DFT results

Within DFT-PBE, Fe₄Mn₈Y (I4/mmm, tetragonal) is found to have a net magnetization of 0.3 μB/atom.

Measurements on KZnP (P63/mmc) find a volume of 24.48 Å³/atom (diffraction). Within revPBE, KZnP (P63/mmc) is found to have an atomic volume of 26 Å³ per atom.

O₆SnSr₂Ti (I4/m, tetragonal) (under biaxial strain of -1.2% in the (001) plane) was studied in DFT-PBE, where its a-axis lattice constant equals 5.582 Å, its c-axis lattice parameter equals 8.178 Å, its density equals 5.706 g/cc, its mean distance to the closest neighbouring atom equals 2.106 Å, its min. Sn–1NN distance equals 2.052 Å and its d_max from Sn to its first coordination shell equals 2.088 Å.

Within hybrid DFT (HSE06), MgAg2SiS4 (I-4) is found to have a computed band-gap energy of 3.0 eV.

GeSi₅Sn₂ (Cm, monoclinic) was studied in GFN1-xTB (tight binding), where its bulk modulus K equals 53 GPa.

Within DFT-PBE, NaLiSb2F12 (R-3m) is found to have a density of 3.010 g/cc, a mean distance to the closest neighbouring atom of 1.951 Å, an a-axis lattice constant of 5.752 Å, a c-axis lattice parameter of 28.96 Å and a ⟨d⟩ from the Sb site to its 6 NNs of 1.917 Å.

An isolated sheet of In₂SeTe (under an in-plane biaxial strain of +1%) was studied in DFT-PBE, where its strain energy Es equals 1.278 meV per atom and its average in-plane stress (tensile positive) equals 0.529 N/m.

double hexagonal close-packed Fe was studied in PW91 (remark: doubtful), where its density of states within about 0.2 eV of the Fermi energy equals 1.664 states/eV per atom and its mean Fermi velocity ⟨vF⟩ equals 2.783 10⁵ m/s.

Cs₂O (R3̄m, rhombohedral) (under biaxial strain of -2% in the (0001) plane) was studied in DFT-PBE, where its wavenumber of the lowest-lying optical phonon at the Brillouin zone centre (negative if imaginary) equals 47.48 1/cm.

IrO₄Ti (Cmmm, orthorhombic) (+1.5% [001] uniaxial strain) was studied in DFT (LDA), where its atomic volume equals 10 Å³ per atom.

Al₄C₅HfZr (R3m, rhombohedral) (+3% biaxial strain parallel to (0001), zero out-of-plane strain) was studied in DFT (r2SCAN), where its mean distance to the closest neighbouring atom equals 2.119 Å, its min. Zr–1NN distance equals 2.406 Å and its d_max from Zr to its first coordination shell equals 2.416 Å.

Within GFN1-xTB (tight binding), γ-BrCu (F4̄3m, cubic) (+1.6% axial strain along [110] at fixed cross-section) is found to have a wavenumber of the lowest-lying optical phonon at the Brillouin zone centre (negative if imaginary) of 162.5 1/cm.

Within MACE-MPA-0 (machine-learned potential), O₆Sn₂TiZr (R3m, rhombohedral) is found to have a Debye temperature (elastic) of 265.8 K.

Within DFT-PBEsol, Cs2InCuO2 (C2/m) is found to have an atomic volume of 30 Å³ per atom.

CGe₃Si₂Sn₂ (R3m, rhombohedral) was studied in DFT (r2SCAN), where its density of states within about 0.2 eV of the Fermi energy equals 0.158 states/eV per atom.

AlC₂Hf (R3̄m, rhombohedral) was studied in LAK, where its computed band-gap energy equals 0.0 eV.

Within PBE+D3(BJ), Mg₃O₅Zn₂ (Immm, orthorhombic) is found to have an electron band mass of 0.29 m_e.

GaN₄Sc₂Y (P2/m, monoclinic) was studied in DFT-PBEsol, where its computed band-gap energy equals 0.4 eV.

H₄K₂Pt (I4/mmm, tetragonal) was studied in DFT-PBE, where its atomic volume equals 19 Å³ per atom.

AsRbSe₂Sr₃ (P4/mmm, tetragonal) (under biaxial strain of -3% in the (001) plane) was studied in r2SCAN+rVV10, where its density of states within about 0.2 eV of the Fermi energy equals 0.198 states/eV per atom.

In the lab, PtSe2 (P-3m1) shows a volume of 20.18 Å³/atom (diffraction). Within vdW-DF-cx, CdI2-type PtSe₂ is found to have an atomic volume of 21 Å³ per atom.

As measured, Al0.25Ga0.75N (alloy, amorphous) has an optical gap of 4.1 eV (film, from transmission cutoff near 300 nm, UV-visible transmission). AlGa₃N₄ (P4̄3m, cubic) (+1% [111] uniaxial strain) was studied in DFT (LDA), where its computed band-gap energy equals 2.3 eV.

Within DFT-PBEsol, Hf2ZrV2O10 (R3m) is found to have an a-axis lattice constant of 3.486 Å, a c-axis lattice parameter of 42.18 Å, a density of 7.966 g/cc and a mean distance to the closest neighbouring atom of 2.067 Å.

Within DFT-PBEsol, N₃SiZr₂ (P3̄m1, trigonal) is found to have a bulk modulus K of 243 GPa.